{"compound": "EuKPSe4", "space_group": "#11", "system": "structure from r2SCAN with the rVV10 vdW correction", "method": "r²SCANh", "calculated minimum direct energy gap [eV]": 0.94, "measured": "optical gap = 1.88 eV (at an unstated temperature)"}
{"compound": "monoclinic Li2ZrO3", "space_group": "C2/c", "method": "DFT (r2SCAN)", "cohesive energy (E_c) [eV atom⁻¹]": 5.84}
{"compound": "NaNO2", "space_group": "#44", "system": "at the r2SCAN geometry", "method": "RPA", "remark": "Reuss's bound; on PBEsol's orbitals, and not r²SCAN's; only a stand-in for this quantity", "bulk modulus B [GPa]": 28, "measured": "bulk modulus = 21.9 GPa (single crystal, X-ray diffraction in a diamond anvil cell)"}
{"compound": "C14 Fe2Sc", "space_group": "#194", "method": "rVV10", "spin magnetic moment of Sc [μB]": 0.36, "spin magnetic moment of Fe [μB]": 1.63}
{"compound": "Al20V2La", "space_group": "#227", "method": "revPBE", "a-axis lattice constant [Å]": 14.670, "measured": "a = 14.623 Å (293 K, diffraction)"}
{"compound": "B1 YSb", "method": "vdW-DF3-opt2", "a-axis lattice constant [Å]": 6.157, "measured": "a = 6.165 Å (diffraction)"}
{"compound": "C15 Al2Gd", "method": "RPBE", "spin magnetic moment of Gd [μB]": 7.18}
{"compound": "akimotoite (MgSiO3)", "space_group": "#148", "method": "BEEF-vdW", "isotropic modulus of rigidity [GPa]": 119, "isotropic Young's modulus [GPa]": 296, "orientation-averaged Poisson's ratio": 0.238, "elastic stiffness coefficient c11 [GPa]": 421, "elastic stiffness coefficient c12 [GPa]": 133, "elastic stiffness coefficient c13 [GPa]": 68.8, "measured": "shear modulus = 132 GPa (ilmenite structure, 298 K, isotropic average), Poisson's ratio = 0.24 (akimotoite), C11 = 472 GPa (ilmenite, single crystal), C12 = 168 GPa (ilmenite structure, 298 K), C13 = 70 GPa (ilmenite, single crystal); MgSiO3 (phase not stated): Young's modulus = 90 GPa (ceramic)"}
{"compound": "Ga5Y3O12", "space_group": "#230", "method": "r²SCAN0", "isotropic modulus of rigidity [GPa]": 97.0, "isotropic Young's modulus [GPa]": 248, "orientation-averaged Poisson's ratio": 0.279, "elastic stiffness coefficient c11 [GPa]": 310, "elastic stiffness coefficient c12 [GPa]": 126, "elastic stiffness coefficient c13 [GPa]": 126, "measured": "shear modulus = 92 GPa (garnet, single crystal, average from measured elastic constants, Brillouin scattering), Young's modulus = 235 GPa (garnet, single crystal, average from measured elastic constants, Brillouin scattering), Poisson's ratio = 0.28 (garnet, single crystal, average from measured elastic constants, Brillouin scattering), C11 = 290.3 GPa (ultrasonic velocities), C12 = 117.3 GPa (garnet, single crystal, 300 K)"}
{"compound": "Fe3Al", "space_group": "Fm-3m", "method": "optB88-vdW", "a-axis lattice constant [Å]": 5.723, "measured": "a = 5.792 Å (BiF3 type (D03))"}
{"compound": "double perovskite TaYSr2O6", "method": "DFT-PBEsol", "ε_s": 28, "measured": "Sr(Y0.5Ta0.5)O3 (alloy, perovskite): static permittivity = 28 (ceramic, microwave frequency)"}
{"compound": "hexagonal perovskite Ta4Ba5O15", "method": "hybrid DFT (HSE06)", "calculated minimum direct energy gap [eV]": 4.67}